Calculated properties

Crystal; Symmetry; Theory; Result; lab value
marcasite-type ruthenium diantimonide; Pnnm; DFT (r2SCAN); "average linear CTE at 1000 K 7.7 ppm/K; average linear CTE at 1300 K 7.8 ppm/K"; -
α-strontium metasilicate; -; DFT (r2SCAN); "average linear CTE at 1000 K 12.1 ppm/K; average linear CTE at 1300 K 12.2 ppm/K"; -
Pb2O3; P21/c; DFT (r2SCAN); "average linear CTE at 100 K 4.0 ppm/K; average linear CTE at 200 K 6.1 ppm/K; average linear CTE at 300 K 7.1 ppm/K; average linear CTE at 400 K 7.6 ppm/K; average linear CTE at 500 K 7.9 ppm/K; average linear CTE at 700 K 8.1 ppm/K"; -
Co1 Ru3; P-6m2; DFT (r2SCAN); "average linear CTE at 100 K 5.1 ppm/K; average linear CTE at 200 K 7.8 ppm/K; average linear CTE at 300 K 8.5 ppm/K; average linear CTE at 400 K 8.9 ppm/K; average linear CTE at 500 K 9.0 ppm/K; average linear CTE at 700 K 9.2 ppm/K"; -
C1 N1 Ti2; P4/mmm; DFT (r2SCAN); "average linear CTE at 100 K 2.1 ppm/K; average linear CTE at 200 K 5.1 ppm/K; average linear CTE at 300 K 6.8 ppm/K; average linear CTE at 400 K 7.7 ppm/K; average linear CTE at 500 K 8.2 ppm/K; average linear CTE at 700 K 8.7 ppm/K"; TiC0.5N0.5 (alloy, Fm-3m): linear thermal expansion coefficient 8.8 10⁻⁶/K (298 to 1273 K, high-temperature powder XRD)
La3Se4; I-43d; r2SCAN+rVV10; "average linear CTE at 100 K 12.6 ppm/K; average linear CTE at 200 K 14.7 ppm/K; average linear CTE at 300 K 15.3 ppm/K; average linear CTE at 400 K 15.5 ppm/K; average linear CTE at 500 K 15.6 ppm/K; average linear CTE at 700 K 15.8 ppm/K"; -
fcc Ir; Fm-3m; DFT (r2SCAN); "average linear CTE at 1000 K 6.9 ppm/K; average linear CTE at 1300 K 7.0 ppm/K"; -
Ca5 P8; C2/m; DFT (r2SCAN); "average linear CTE at 100 K 7.0 ppm/K; average linear CTE at 200 K 10.9 ppm/K; average linear CTE at 300 K 12.1 ppm/K; average linear CTE at 400 K 12.7 ppm/K; average linear CTE at 500 K 12.9 ppm/K; average linear CTE at 700 K 13.1 ppm/K"; -